Simulation summary

Within r²SCAN+U+rVV10, MnThI6 (space group P-31m) is found to have a highest magnetic moment on any atom of 4.62 Bohr magnetons, a magnetisation μ_0M of 0.00 T and an energy of the lowest non-ferromagnetic order relative to the ferromagnetic state of -1 meV per magnetic atom. Within DFT (r2SCAN), Co4Be11Si3 (space group P3m1) is found to have a highest magnetic moment on any atom of 0.89 Bohr magnetons, a magnetisation μ_0M of 0.12 T, an abs((N_↑ − N_↓)/(N_↑ + N_↓)) at E_F of 39 % and an energy of the lowest non-ferromagnetic order relative to the ferromagnetic state of 7 meV per magnetic atom. RbFeO3 (space group P63/mmc) was studied in r²SCAN+U, where its highest magnetic moment on any atom equals 2.65 Bohr magnetons, its magnetisation μ_0M equals 0.00 T and its energy of the lowest non-ferromagnetic order relative to the ferromagnetic state equals -153 meV per magnetic atom. manganese mononitride (MnN) (space group F-43m) was studied in DFT (r2SCAN), where its highest magnetic moment on any atom equals 2.84 Bohr magnetons, its magnetisation μ_0M equals 0.00 T, its abs((N_↑ − N_↓)/(N_↑ + N_↓)) at E_F equals 0.0 % and its energy of the lowest non-ferromagnetic order relative to the ferromagnetic state equals -151 meV per magnetic atom. Experiment gives MnN (theta-MnN, tetragonally distorted NaCl type, I4/mmm) an ordered moment of 3.3 μB (for Mn, 300 K, neutron powder diffraction). SrRhF7 (space group P21) was studied in DFT (r2SCAN), where its highest magnetic moment on any atom equals 0.98 Bohr magnetons, its magnetisation μ_0M equals 0.00 T and its energy of the lowest non-ferromagnetic order relative to the ferromagnetic state equals -4 meV per magnetic atom. CoMnO3(OH) (space group Pc) was studied in r²SCAN+U, where its highest magnetic moment on any atom equals 2.54 Bohr magnetons, its magnetisation μ_0M equals 0.00 T and its energy of the lowest non-ferromagnetic order relative to the ferromagnetic state equals -8 meV per magnetic atom. Within r²SCAN+U, BiCoAsO6 (space group P1) (remark: the magnetic order is undecided) is found to have a highest magnetic moment on any atom of 0.88 Bohr magnetons, a magnetisation μ_0M of 0.11 T and an energy of the lowest non-ferromagnetic order relative to the ferromagnetic state of 0.0 meV per magnetic atom. Within DFT (r2SCAN), GdMnSi (space group P4/nmm) is found to have a highest magnetic moment on any atom of 7.28 Bohr magnetons and an abs((N_↑ − N_↓)/(N_↑ + N_↓)) at E_F of 0.0 %. Within DFT (r2SCAN), ReMn6Ge (space group Fm-3m) is found to have a highest magnetic moment on any atom of 3.48 Bohr magnetons, a magnetisation μ_0M of 0.00 T and an abs((N_↑ − N_↓)/(N_↑ + N_↓)) at E_F of 0.0 %. LaFeO3 (space group R-3) was studied in r²SCAN+U, where its highest magnetic moment on any atom equals 3.98 Bohr magnetons, its magnetisation μ_0M equals 0.00 T and its energy of the lowest non-ferromagnetic order relative to the ferromagnetic state equals -22.3 meV per magnetic atom. In the lab, LaFeO3 (Pnma) shows an ordered moment of 4.6 μB (for Fe). In the lab, LaFeO3 (orthoferrite (perovskite), Pnma) shows a saturation magnetisation of 0.00829 T (298 K, weak net moment of canted antiferromagnet). Within r²SCAN+rVV10, Ni5V2O9F3 (space group P1) (remark: the magnetic order is undecided) is found to have a highest magnetic moment on any atom of 1.69 Bohr magnetons, a magnetisation μ_0M of 0.17 T and an energy of the lowest non-ferromagnetic order relative to the ferromagnetic state of -39 meV per magnetic atom. Gd2Pb (space group P63/mmc) was studied in DFT (r2SCAN), where its highest magnetic moment on any atom equals 7.76 Bohr magnetons, its magnetisation μ_0M equals 2.13 T, its abs((N_↑ − N_↓)/(N_↑ + N_↓)) at E_F equals 92 % and its energy of the lowest non-ferromagnetic order relative to the ferromagnetic state equals 94 meV per magnetic atom. Within DFT (r2SCAN), Ca2InRuO6 (space group C2/m) is found to have a highest magnetic moment on any atom of 1.59 Bohr magnetons, a magnetisation μ_0M of 0.00 T and an energy of the lowest non-ferromagnetic order relative to the ferromagnetic state of -19 meV per magnetic atom. Within DFT (r2SCAN), Mn3Pt5Cu2 (space group P4/m) is found to have a highest magnetic moment on any atom of 4.03 Bohr magnetons, a magnetisation μ_0M of 0.00 T, an abs((N_↑ − N_↓)/(N_↑ + N_↓)) at E_F of 0.0 % and an energy of the lowest non-ferromagnetic order relative to the ferromagnetic state of -131.4 meV per magnetic atom. CoBeB (space group Cmcm) was studied in DFT (r2SCAN), where its highest magnetic moment on any atom equals 0.43 Bohr magnetons and its abs((N_↑ − N_↓)/(N_↑ + N_↓)) at E_F equals 0.0 %. MnFe4Al8 (space group I4/mmm) was studied in DFT (r2SCAN), where its highest magnetic moment on any atom equals 3.92 Bohr magnetons, its magnetisation μ_0M equals 0.68 T, its abs((N_↑ − N_↓)/(N_↑ + N_↓)) at E_F equals 50 % and its energy of the lowest non-ferromagnetic order relative to the ferromagnetic state equals 19 meV per magnetic atom.